Relaxed structures from a DFT study of P on O's site in Y3Al5O12 (Ia-3d)

They can include metastable forms and reference structures, such as a clean host or a free molecule. Learned potentials proposed many of the starting structures, and made any amorphous part.

A periodic cell (Al20O47PY12, charge +7), relaxed in r2SCAN with forces of up to 0.36 eV/Å left:
80
Lattice="6.0052 6.0052 -6.0052 6.0052 6.0052 6.0052 6.0052 -6.0052 -6.0052" pbc="T T T"
O 11.614 0.578 -10.181
Al 10.48 -0.051 -9.003
Al 9.065 2.836 -8.961
Al 14.738 2.959 -8.91
O 13.06 2.389 -8.58
O 9.446 1.192 -8.278
Al 11.906 3.204 -7.525
O 8.368 3.758 -7.359
O 7.844 -0.282 -6.544
Al 12.166 0.477 -6.481
O 11.321 1.984 -6.36
O 12.682 4.306 -6.384
O 6.563 -4.24 -6.31
Al 8.572 -1.758 -6.173
Al 5.981 0.03 -5.967
Y 8.878 1.629 -6.005
Al 9.102 4.536 -5.907
Y 14.998 4.503 -5.937
Al 17.911 6.011 -5.903
O 6.617 1.838 -5.67
O 7.811 5.657 -5.52
O 11.878 0.008 -4.764
O 14.299 2.561 -4.75
O 9.616 3.358 -4.785
O 8.367 -2.638 -4.726
Y 5.92 -3.024 -4.499
Al 5.967 3.016 -4.515
Y 11.992 3.217 -4.472
O 6.384 -0.629 -4.263
O 11.692 5.485 -4.206
O 8.691 1.155 -3.75
O 15.322 4.778 -3.609
O 9.373 7.297 -3.546
O 4.745 2.392 -3.384
O 7.2 3.612 -3.399
Al 7.539 -0.036 -3.087
Y 4.58 0.093 -3.056
Al 8.986 2.987 -3.06
Y 7.521 5.943 -3.134
O 13.303 8.232 -3.148
Al 10.522 6.055 -2.994
Y 13.526 5.911 -2.828
O 4.663 -2.281 -2.681
Y 10.438 0.15 -2.724
O 10.837 2.364 -2.687
O 13.255 3.585 -2.53
O 9.406 4.779 -2.507
O 8.697 -1.236 -2.433
O 2.673 1.052 -2.225
O 6.418 0.61 -1.871
O 5.618 5.396 -1.733
O 11.596 6.599 -1.719
Y 5.953 2.977 -1.574
Al 12.008 2.919 -1.487
Y 11.859 8.963 -1.487
O 8.462 2.623 -1.315
O 3.589 3.357 -1.212
O 9.576 8.681 -1.225
O 7.881 6.377 -0.698
O 4.267 -0.427 -0.622
O 10.141 0.382 -0.498
O 11.461 4.213 -0.403
Y 9.212 4.52 -0.268
Al 5.979 -0.025 -0.131
Al 9.03 1.598 -0.019
Al 9.03 7.525 0.033
Y 3.118 1.497 0.098
O 5.342 1.715 0.255
O 11.323 10.217 0.399
O 6.908 3.798 0.463
O 7.66 0.703 0.666
O 10.207 6.36 0.65
O 9.516 2.756 1.235
Al 6.656 2.1 1.272
P 6.495 4.673 1.67
O 7.864 4.911 2.335
O 5.372 3.95 2.385
Al 8.963 8.922 3.009
Al 7.831 5.55 4.051
O 6.172 5.415 4.358

A periodic cell (Al20O47PY12, charge +7), relaxed in HSE06 with forces of up to 0.25 eV/Å left:
80
Lattice="6.0052 6.0052 -6.0052 6.0052 6.0052 6.0052 6.0052 -6.0052 -6.0052" pbc="T T T"
O 11.605 0.614 -10.254
Al 10.447 -0.002 -9.071
Al 9.052 2.834 -9.003
Al 14.897 3.011 -8.988
Al 9.094 -2.774 -8.911
O 13.145 2.389 -8.643
O 9.336 1.185 -8.359
Al 11.962 3.025 -7.522
O 8.48 3.68 -7.33
O 7.741 -0.478 -6.67
O 11.363 1.82 -6.353
O 12.614 4.218 -6.354
O 6.625 -4.176 -6.348
Al 11.895 -0.016 -6.184
Y 14.997 4.635 -6.094
Y 8.959 1.469 -5.983
Al 8.998 -1.481 -5.938
Al 9.223 4.52 -5.865
O 7.828 5.625 -5.764
O 6.626 1.826 -5.649
O 10.201 -0.319 -5.388
O 13.759 6.433 -5.394
O 8.341 -2.595 -4.757
O 9.62 3.318 -4.701
Y 11.863 3.212 -4.588
Y 5.942 -3.01 -4.476
Al 5.885 3.02 -4.531
O 11.531 5.433 -4.283
O 6.418 -0.534 -4.216
O 12.268 0.918 -3.973
O 15.289 4.815 -3.695
O 9.273 7.191 -3.571
O 8.759 1.268 -3.535
O 7.077 3.679 -3.421
O 4.675 2.408 -3.338
O 13.235 8.515 -3.305
Y 4.661 0.034 -3.071
Y 13.432 6.12 -3.083
Y 10.486 -0.228 -3.05
Al 7.552 0.063 -2.992
Al 8.694 3.058 -3.04
Y 7.412 6.044 -2.962
Al 10.447 5.999 -3
O 13.205 3.57 -2.791
O 4.714 -2.348 -2.668
O 9.342 4.725 -2.456
O 8.604 -1.209 -2.382
O 2.272 1.134 -2.255
O 6.386 0.668 -1.81
O 5.53 5.374 -1.845
O 11.595 6.619 -1.818
Al 1.854 -0.653 -1.645
Y 5.963 3.027 -1.464
Y 11.821 8.933 -1.485
O 8.346 2.677 -1.261
Al 12.564 3.307 -1.224
O 3.502 3.352 -1.165
O 9.503 8.689 -1.165
O 4.206 -0.302 -0.703
O 10.146 0.47 -0.67
O 7.728 6.349 -0.64
O 11.409 4.239 -0.376
Y 9.025 4.495 -0.123
Al 9.044 7.395 -0.148
Al 6.019 0.092 -0.04
Al 11.832 0.053 0.001
Al 8.937 1.576 -0.017
Al 12.01 6.021 -0.012
Y 3.093 1.565 0.214
O 5.399 1.834 0.392
O 6.532 4.305 0.379
O 11.257 10.238 0.375
O 10.247 6.347 0.552
O 9.509 2.734 1.223
Al 6.012 3.063 1.523
O 8.349 8.013 1.455
O 8.325 5.404 2.248
P 7.751 6.841 2.311
O 4.703 3.549 2.623
O 6.173 5.292 4.264

A periodic cell (Al20O47PY12, charge +6, net moment 1 μB), relaxed in HSE06 with forces of up to 0.28 eV/Å left:
80
Lattice="6.0052 6.0052 -6.0052 6.0052 6.0052 6.0052 6.0052 -6.0052 -6.0052" pbc="T T T"
O 11.615 0.608 -10.233
Al 10.457 0.002 -9.054
Al 9.065 2.84 -9.013
Al 9.071 -2.763 -8.863
O 13.164 2.405 -8.641
O 9.347 1.197 -8.368
Al 11.971 3.032 -7.522
O 8.495 3.699 -7.339
O 7.783 -0.337 -6.647
O 6.555 -4.231 -6.351
O 11.367 1.828 -6.353
O 12.611 4.224 -6.345
Al 11.899 -0.013 -6.149
Y 14.98 4.627 -6.076
Al 8.957 -1.458 -5.963
Y 8.967 1.488 -5.979
Al 9.238 4.539 -5.873
O 7.835 5.63 -5.767
O 6.609 1.844 -5.643
O 10.196 -0.321 -5.381
O 13.755 6.431 -5.371
O 8.345 -2.585 -4.76
O 9.615 3.343 -4.711
Y 5.999 -2.975 -4.524
Al 5.896 3.025 -4.508
Y 11.851 3.186 -4.545
O 11.536 5.427 -4.271
O 6.425 -0.544 -4.223
O 12.312 0.821 -4.073
O 15.297 4.816 -3.672
O 8.735 1.268 -3.556
O 9.279 7.207 -3.591
O 7.105 3.666 -3.402
O 4.669 2.412 -3.322
O 13.239 8.524 -3.296
Y 4.674 0.031 -3.072
Al 8.909 -2.975 -2.991
Y 10.484 -0.168 -3.036
Al 7.554 0.063 -2.997
Al 8.764 3.056 -3.02
Al 10.446 6.011 -3.008
Y 13.434 6.086 -3.031
Y 7.418 6.054 -2.946
O 4.733 -2.341 -2.682
O 13.225 3.561 -2.736
O 8.614 -1.197 -2.379
O 9.317 4.771 -2.443
O 6.396 0.664 -1.808
O 5.544 5.386 -1.826
O 11.584 6.633 -1.82
Al 1.839 -0.647 -1.635
Y 5.972 3.034 -1.458
Al 12.077 3.012 -1.484
Y 11.822 8.943 -1.479
O 8.353 2.674 -1.249
O 9.512 8.695 -1.165
O 3.554 3.374 -1.147
O 4.214 -0.279 -0.706
O 10.123 0.445 -0.639
O 7.741 6.355 -0.634
O 11.427 4.225 -0.401
Al 9.066 7.392 -0.156
Y 9.038 4.496 -0.126
Al 11.818 0.046 0.024
Al 6.022 0.089 -0.024
Al 8.928 1.572 0
Al 12.031 6.008 -0.034
Y 3.077 1.594 0.193
O 5.403 1.833 0.401
O 6.549 4.298 0.382
O 11.26 10.242 0.396
O 10.266 6.341 0.544
O 9.517 2.737 1.218
O 8.368 8.002 1.448
Al 6.011 3.066 1.531
O 8.384 5.381 2.233
P 7.784 6.805 2.272
O 4.709 3.567 2.629
O 8.25 7.118 3.731
O 6.162 5.286 4.268

A periodic cell (Al20O47PY12, charge +7), relaxed in DD-RSH-CAM with forces of up to 0.31 eV/Å left:
80
Lattice="6.0052 6.0052 -6.0052 6.0052 6.0052 6.0052 6.0052 -6.0052 -6.0052" pbc="T T T"
O 11.617 0.599 -10.246
Al 10.45 0.009 -9.07
Al 9.051 2.84 -9.013
Al 14.897 3.01 -8.992
Al 9.107 -2.739 -8.894
O 13.153 2.395 -8.646
O 9.34 1.201 -8.38
Al 11.975 3.017 -7.521
O 8.494 3.725 -7.382
O 7.759 -0.432 -6.635
O 11.382 1.813 -6.356
O 12.612 4.209 -6.353
O 6.613 -4.188 -6.334
Al 11.887 -0.026 -6.202
Y 14.986 4.638 -6.103
Y 8.959 1.46 -5.981
Al 8.99 -1.474 -5.933
Al 9.223 4.523 -5.915
O 7.839 5.627 -5.817
O 6.604 1.837 -5.65
O 10.202 -0.32 -5.398
O 13.756 6.434 -5.405
O 8.359 -2.6 -4.757
O 9.601 3.332 -4.739
Y 11.856 3.217 -4.591
Y 5.958 -3.006 -4.471
Al 5.878 3.021 -4.524
O 11.559 5.437 -4.263
O 6.409 -0.516 -4.205
O 12.284 0.946 -3.933
O 15.289 4.835 -3.676
O 9.278 7.18 -3.568
O 8.753 1.27 -3.536
O 7.07 3.662 -3.414
O 4.669 2.428 -3.322
O 13.227 8.524 -3.305
Y 10.484 -0.237 -3.068
Y 4.664 0.027 -3.054
Al 8.686 3.059 -3.057
Y 13.431 6.133 -3.077
Al 7.55 0.065 -2.99
Y 7.422 6.044 -2.95
Al 10.456 5.992 -3.006
O 13.22 3.552 -2.774
O 4.728 -2.366 -2.667
O 9.352 4.717 -2.475
O 8.607 -1.204 -2.397
O 2.262 1.095 -2.245
O 5.53 5.387 -1.853
O 6.39 0.662 -1.809
O 11.595 6.609 -1.821
Al 1.794 -0.652 -1.656
Y 5.974 3.024 -1.461
Y 11.788 8.918 -1.482
O 8.366 2.677 -1.269
Al 12.541 3.259 -1.235
O 3.48 3.359 -1.155
O 9.48 8.679 -1.157
O 4.255 -0.297 -0.659
O 10.136 0.464 -0.635
O 7.733 6.335 -0.64
O 11.451 4.237 -0.369
Y 9.042 4.497 -0.139
Al 9.037 7.383 -0.14
Al 11.809 0.042 0.014
Al 6.021 0.097 -0.032
Al 8.93 1.574 -0.018
Al 12.015 6.023 -0.007
Y 3.109 1.56 0.216
O 5.417 1.842 0.391
O 6.507 4.306 0.376
O 11.251 10.23 0.387
O 10.249 6.337 0.528
O 9.495 2.738 1.216
Al 6.008 3.066 1.525
O 8.362 7.989 1.461
O 8.306 5.428 2.228
P 7.757 6.853 2.321
O 4.702 3.538 2.623
O 6.127 5.278 4.284

A periodic cell (Al20O47PY12, charge +6, net moment 1 μB), relaxed in DD-RSH-CAM with forces of up to 0.13 eV/Å left:
80
Lattice="6.0052 6.0052 -6.0052 6.0052 6.0052 6.0052 6.0052 -6.0052 -6.0052" pbc="T T T"
O 11.596 0.619 -10.219
Al 10.446 0.036 -9.034
Al 9.053 2.881 -9.015
Al 9.093 -2.721 -8.85
O 13.169 2.416 -8.651
O 9.339 1.24 -8.37
Al 11.987 3.024 -7.518
O 8.517 3.797 -7.385
O 7.788 -0.331 -6.637
O 6.541 -4.272 -6.352
O 11.39 1.82 -6.353
O 12.619 4.202 -6.332
Al 11.897 -0.02 -6.164
Y 14.951 4.634 -6.083
Al 8.952 -1.457 -5.961
Y 8.967 1.48 -5.972
Al 9.277 4.546 -5.895
O 6.609 1.874 -5.655
O 7.877 5.63 -5.724
O 10.185 -0.316 -5.395
O 13.743 6.441 -5.376
O 8.353 -2.589 -4.764
O 9.616 3.337 -4.74
Y 6.005 -2.974 -4.523
Al 5.887 3.028 -4.503
Y 11.87 3.159 -4.529
O 6.412 -0.515 -4.224
O 11.57 5.415 -4.242
O 12.341 0.766 -4.074
O 8.723 1.272 -3.553
O 15.284 4.856 -3.637
O 9.295 7.206 -3.57
O 7.096 3.651 -3.399
O 4.657 2.434 -3.315
O 13.224 8.551 -3.283
Y 10.473 -0.162 -3.05
Y 4.659 0.014 -3.054
Al 8.902 -2.964 -2.99
Al 7.541 0.073 -3
Al 8.752 3.059 -3.037
Al 10.457 5.998 -3.011
Y 7.422 6.053 -2.958
Y 13.433 6.126 -3.033
O 4.755 -2.349 -2.679
O 13.264 3.488 -2.722
O 9.321 4.762 -2.479
O 8.605 -1.184 -2.393
O 6.39 0.656 -1.806
O 5.539 5.407 -1.835
O 11.594 6.624 -1.831
Al 1.732 -0.617 -1.498
Y 5.981 3.031 -1.457
Al 12.12 2.994 -1.469
Y 11.772 8.93 -1.473
O 8.358 2.684 -1.255
O 9.484 8.703 -1.162
O 3.546 3.365 -1.133
O 7.752 6.343 -0.664
O 4.28 -0.264 -0.632
O 10.078 0.455 -0.609
O 11.473 4.213 -0.401
Y 9.078 4.503 -0.152
Al 9.057 7.388 -0.163
Al 6.027 0.095 -0.004
Al 8.9 1.591 0.006
Al 12.04 6.012 -0.038
Al 11.725 0.061 0.059
Y 3.126 1.59 0.23
O 5.428 1.843 0.417
O 6.504 4.297 0.366
O 11.234 10.246 0.426
O 10.297 6.365 0.477
O 9.497 2.745 1.219
O 8.368 7.948 1.444
Al 6.008 3.087 1.537
O 8.447 5.38 2
P 7.809 6.726 2.218
O 4.699 3.569 2.628
O 8.273 6.929 3.689
O 6.087 5.272 4.325

A periodic cell (Al20O47PY12, charge +7), relaxed in r2SCAN with forces of up to 0.38 eV/Å left:
80
Lattice="6.0052 6.0052 -6.0052 6.0052 6.0052 6.0052 6.0052 -6.0052 -6.0052" pbc="T T T"
O 11.604 0.618 -10.256
Al 10.448 0.007 -9.072
Al 9.053 2.845 -8.999
Al 14.897 3.006 -8.994
Al 9.105 -2.754 -8.909
O 13.151 2.381 -8.646
O 9.349 1.2 -8.357
Al 11.973 3.023 -7.525
O 8.494 3.691 -7.346
O 7.748 -0.441 -6.665
O 6.613 -4.211 -6.359
O 11.368 1.817 -6.356
O 12.625 4.22 -6.359
Al 11.887 -0.015 -6.197
Y 14.983 4.635 -6.093
Y 8.956 1.477 -5.99
Al 8.988 -1.473 -5.942
Al 9.228 4.518 -5.873
O 7.827 5.618 -5.771
O 6.623 1.83 -5.643
O 10.204 -0.321 -5.39
O 13.753 6.443 -5.39
O 8.334 -2.598 -4.762
O 9.621 3.321 -4.703
Y 11.871 3.209 -4.584
Y 5.95 -3.005 -4.476
Al 5.887 3.023 -4.527
O 11.551 5.434 -4.269
O 6.416 -0.537 -4.224
O 12.275 0.936 -3.933
O 15.29 4.829 -3.696
O 9.279 7.187 -3.574
O 8.756 1.267 -3.535
O 7.082 3.682 -3.421
O 4.673 2.415 -3.339
O 13.233 8.53 -3.301
Y 10.481 -0.229 -3.053
Y 4.653 0.036 -3.065
Y 13.436 6.129 -3.071
Al 7.546 0.062 -2.994
Al 8.702 3.057 -3.045
Y 7.416 6.035 -2.979
Al 10.454 5.996 -3.002
O 13.225 3.559 -2.774
O 4.72 -2.337 -2.661
O 9.357 4.715 -2.458
O 8.591 -1.217 -2.391
O 2.301 1.09 -2.243
O 5.526 5.369 -1.852
O 6.388 0.671 -1.81
O 11.587 6.622 -1.809
Al 1.828 -0.66 -1.644
Y 5.966 3.027 -1.466
Y 11.802 8.928 -1.48
O 8.347 2.674 -1.265
Al 12.509 3.254 -1.245
O 3.506 3.36 -1.165
O 9.494 8.687 -1.169
O 4.247 -0.308 -0.668
O 10.142 0.471 -0.673
O 7.722 6.35 -0.643
O 11.411 4.239 -0.383
Y 9.02 4.494 -0.115
Al 9.04 7.394 -0.147
Al 11.817 0.046 0.005
Al 6.017 0.097 -0.03
Al 8.937 1.575 -0.017
Al 12.012 6.024 -0.012
Y 3.105 1.563 0.209
O 5.408 1.841 0.394
O 6.531 4.319 0.385
O 11.252 10.243 0.386
O 10.25 6.348 0.551
O 9.51 2.733 1.229
Al 6.008 3.071 1.524
O 8.35 8.016 1.45
O 8.305 5.397 2.216
P 7.761 6.844 2.313
O 4.691 3.542 2.614
O 6.151 5.269 4.27
